Computed values

ε-hafnium dihydride was studied in PBEsol, where its single-crystal elastic constant C13 equals 127.6 GPa, its single-crystal elastic constant C33 equals 181.1 GPa, its single-crystal elastic constant C44 equals 41.58 GPa, its isotropic Poisson ratio (VRH) equals 0.397, its longitudinal sound velocity v_l (polycrystalline) equals 4.150 km s⁻¹ and its speed of sound (shear waves, polycrystal) equals 1.714 km s⁻¹.
Within PBEsol, ordered Hf0.5Ti0.5N (#160) is found to have a single-crystal elastic constant C13 of 141.5 GPa, a single-crystal elastic constant C33 of 339.3 GPa, a single-crystal elastic constant C44 of 81.43 GPa, a direction-averaged Drude plasma frequency of 4.509 eV, an intraband plasma energy for polarisation parallel to the basal plane of 4.534 eV and a c-axis Drude plasma frequency of 4.458 eV.
Within PBEsol, D022 tantalum trialuminide is found to have a single-crystal elastic constant C13 of 59.44 GPa, a single-crystal elastic constant C33 of 290.6 GPa, a single-crystal elastic constant C44 of 109.8 GPa, an isotropic Poisson ratio (VRH) of 0.188, a longitudinal sound velocity v_l (polycrystalline) of 6.398 km s⁻¹ and a speed of sound (shear waves, polycrystal) of 3.964 km s⁻¹.
TaRhCo2 (#123) was studied in PBE, where its single-crystal elastic constant C13 equals 176.8 GPa, its single-crystal elastic constant C33 equals 372.3 GPa, its single-crystal elastic constant C44 equals 177.2 GPa, its isotropic Poisson ratio (VRH) equals 0.265, its longitudinal sound velocity v_l (polycrystalline) equals 5.838 km s⁻¹ and its speed of sound (shear waves, polycrystal) equals 3.299 km s⁻¹.
NiCuAl (#156) was studied in PBEsol, where its single-crystal elastic constant C13 equals 97.02 GPa, its single-crystal elastic constant C33 equals 306.3 GPa, its single-crystal elastic constant C44 equals 58.95 GPa, its direction-averaged Drude plasma frequency equals 5.921 eV, its intraband plasma energy for polarisation parallel to the basal plane equals 5.391 eV and its c-axis Drude plasma frequency equals 6.859 eV.
Within PBEsol, PbFI (P4/nmm) is found to have a single-crystal elastic constant C13 of 13.77 GPa, a single-crystal elastic constant C33 of 13.96 GPa, a single-crystal elastic constant C44 of 9.95 GPa, an isotropic Poisson ratio (VRH) of 0.246, a longitudinal sound velocity v_l (polycrystalline) of 2.199 km s⁻¹ and a speed of sound (shear waves, polycrystal) of 1.276 km s⁻¹.
Within PBEsol, Al3P2As (#156) is found to have a single-crystal elastic constant C13 of 43.72 GPa, a single-crystal elastic constant C33 of 157.6 GPa, a single-crystal elastic constant C44 of 38.35 GPa, an isotropic Poisson ratio (VRH) of 0.274, a Vickers hardness (empirical model) of 6.577 GPa and a longitudinal sound velocity v_l (polycrystalline) of 7.020 km s⁻¹.
HfSiC2 (#156) was studied in PBEsol, where its single-crystal elastic constant C13 equals 131.5 GPa, its single-crystal elastic constant C33 equals 240.2 GPa, its single-crystal elastic constant C44 equals 45.29 GPa, its isotropic Poisson ratio (VRH) equals 0.336, its longitudinal sound velocity v_l (polycrystalline) equals 5.888 km s⁻¹ and its speed of sound (shear waves, polycrystal) equals 2.928 km s⁻¹.
LuAu2 (#139) (on the lattice of ScAu2) was studied in PBEsol, where its single-crystal elastic constant C13 equals 139.8 GPa, its single-crystal elastic constant C33 equals 324.1 GPa, its single-crystal elastic constant C44 equals 74.90 GPa, its direction-averaged Drude plasma frequency equals 5.295 eV, its intraband plasma energy for polarisation parallel to the basal plane equals 5.427 eV and its c-axis Drude plasma frequency equals 5.019 eV.
NbMo2 (#139) was studied in PBE, where its single-crystal elastic constant C13 equals 142.4 GPa, its single-crystal elastic constant C33 equals 392.0 GPa, its single-crystal elastic constant C44 equals 82.93 GPa, its isotropic Poisson ratio (VRH) equals 0.311, its longitudinal sound velocity v_l (polycrystalline) equals 6.137 km s⁻¹ and its speed of sound (shear waves, polycrystal) equals 3.214 km s⁻¹.
NiCuAl2 (#123) was studied in PBEsol, where its single-crystal elastic constant C13 equals 132.0 GPa, its single-crystal elastic constant C33 equals 182.6 GPa, its single-crystal elastic constant C44 equals 117.7 GPa, its isotropic Poisson ratio (VRH) equals 0.302, its longitudinal sound velocity v_l (polycrystalline) equals 6.400 km s⁻¹ and its speed of sound (shear waves, polycrystal) equals 3.411 km s⁻¹.
TiNbB (#156) was studied in PBEsol, where its single-crystal elastic constant C13 equals 78.48 GPa, its single-crystal elastic constant C33 equals 222.1 GPa, its single-crystal elastic constant C44 equals 45.28 GPa, its direction-averaged Drude plasma frequency equals 3.466 eV, its intraband plasma energy for polarisation parallel to the basal plane equals 3.893 eV and its directionally averaged resistivity–mean free path product equals 12.65 10⁻¹⁶ Ω m².
Within PBEsol, ZrTaC2 (#123) is found to have a single-crystal elastic constant C13 of 113.2 GPa, a single-crystal elastic constant C33 of 664.3 GPa, a single-crystal elastic constant C44 of 186.4 GPa, a direction-averaged Drude plasma frequency of 6.353 eV, an intraband plasma energy for polarisation parallel to the basal plane of 6.249 eV and a c-axis Drude plasma frequency of 6.556 eV.
yttrium tantalate (#141) was studied in PBE, where its single-crystal elastic constant C13 equals 80.65 GPa, its single-crystal elastic constant C33 equals 238.8 GPa, its single-crystal elastic constant C44 equals 25.37 GPa, its isotropic Poisson ratio (VRH) equals 0.360, its longitudinal sound velocity v_l (polycrystalline) equals 5.376 km s⁻¹ and its speed of sound (shear waves, polycrystal) equals 2.511 km s⁻¹.
Within r2SCAN, PdAuSnSb (#156) is found to have a single-crystal elastic constant C13 of 69.59 GPa, a single-crystal elastic constant C33 of 175.9 GPa, a single-crystal elastic constant C44 of 30.59 GPa, a direction-averaged Drude plasma frequency of 6.444 eV, an intraband plasma energy for polarisation parallel to the basal plane of 6.859 eV and a c-axis Drude plasma frequency of 5.520 eV.
Within PBEsol, BeZnS2 (P3m1) is found to have a single-crystal elastic constant C13 of 45.95 GPa, a single-crystal elastic constant C33 of 192.4 GPa, a single-crystal elastic constant C44 of 38.01 GPa, an isotropic Poisson ratio (VRH) of 0.279, a longitudinal sound velocity v_l (polycrystalline) of 6.484 km s⁻¹ and a speed of sound (shear waves, polycrystal) of 3.591 km s⁻¹.
Within PBEsol, CuAlTe2 (I-42d) is found to have a single-crystal elastic constant C13 of 47.10 GPa, a single-crystal elastic constant C33 of 79.31 GPa, a single-crystal elastic constant C44 of 34.14 GPa, an isotropic Poisson ratio (VRH) of 0.308, a longitudinal sound velocity v_l (polycrystalline) of 4.143 km s⁻¹ and a speed of sound (shear waves, polycrystal) of 2.181 km s⁻¹.
Within PBEsol, D022 titanium trialuminide is found to have a single-crystal elastic constant C13 of 48.83 GPa, a single-crystal elastic constant C33 of 227.2 GPa, a single-crystal elastic constant C44 of 98.19 GPa, an isotropic Poisson ratio (VRH) of 0.176, a longitudinal sound velocity v_l (polycrystalline) of 8.261 km s⁻¹ and a speed of sound (shear waves, polycrystal) of 5.180 km s⁻¹. Measurements on it find a C13 of 45.5 GPa (tetragonal, single crystal), a C33 of 217.5 GPa (tetragonal, single crystal), a C44 of 92 GPa (tetragonal, single crystal) and a Poisson's ratio of 0.196 (ultrasonic pulse echo).
Within PBEsol, rutile GeO2 (P42/mnm) is found to have a single-crystal elastic constant C13 of 166.8 GPa, a single-crystal elastic constant C33 of 533.4 GPa, a single-crystal elastic constant C44 of 142.2 GPa, an isotropic Poisson ratio (VRH) of 0.258, a longitudinal sound velocity v_l (polycrystalline) of 8.152 km s⁻¹ and a speed of sound (shear waves, polycrystal) of 4.659 km s⁻¹. In experiments on it, the C13 is 187.4 GPa (rutile structure, 298 K), the C33 is 599.4 GPa (single crystal, ultrasonics), the C44 is 161.5 GPa (rutile structure, 298 K), the Poisson's ratio is 0.26 (tetragonal, isotropic average), the longitudinal speed of sound is 8.56 km/s (rutile, 293 K, Hill average of single-crystal elastic constants, ultrasonic pulse) and the transverse speed of sound is 4.85 km/s (rutile, polycrystal).
Within PBEsol, Sc2GaN3 (#139) (-1.5% uniaxial strain along [001]) is found to have a single-crystal elastic constant C13 of 146.8 GPa, a single-crystal elastic constant C33 of 424.2 GPa, a single-crystal elastic constant C44 of 156.8 GPa, an E_strain of 2.419 meV per atom, a uniaxial stress (tension positive) of -4.725 GPa and an isotropic Poisson ratio (VRH) of 0.223.
Within PBEsol, α-diplatinum silicide (at 7.5 GPa) is found to have a single-crystal elastic constant C13 of 229.0 GPa, a single-crystal elastic constant C33 of 297.2 GPa, a single-crystal elastic constant C44 of 72.69 GPa, an isotropic Poisson ratio (VRH) of 0.372, a longitudinal sound velocity v_l (polycrystalline) of 4.854 km s⁻¹ and a speed of sound (shear waves, polycrystal) of 2.193 km s⁻¹.
Within PBEsol, MgCdBeS3 (#156) is found to have a single-crystal elastic constant C13 of 47.63 GPa, a single-crystal elastic constant C33 of 143.2 GPa, a single-crystal elastic constant C44 of 13.75 GPa, an isotropic Poisson ratio (VRH) of 0.364, a longitudinal sound velocity v_l (polycrystalline) of 5.277 km s⁻¹ and a speed of sound (shear waves, polycrystal) of 2.438 km s⁻¹.
TiSiC2 (#115) was studied in PBEsol, where its single-crystal elastic constant C13 equals 138.7 GPa, its single-crystal elastic constant C33 equals 301.1 GPa, its single-crystal elastic constant C44 equals 47.06 GPa, its isotropic Poisson ratio (VRH) equals 0.364, its longitudinal sound velocity v_l (polycrystalline) equals 8.627 km s⁻¹ and its speed of sound (shear waves, polycrystal) equals 3.993 km s⁻¹.
Within PBEsol, NiAs-type PtBi (P63/mmc) is found to have a single-crystal elastic constant C13 of 88.96 GPa, a single-crystal elastic constant C33 of 229.2 GPa, a single-crystal elastic constant C44 of 34.44 GPa, an isotropic Poisson ratio (VRH) of 0.376, a longitudinal sound velocity v_l (polycrystalline) of 3.356 km s⁻¹ and a speed of sound (shear waves, polycrystal) of 1.494 km s⁻¹.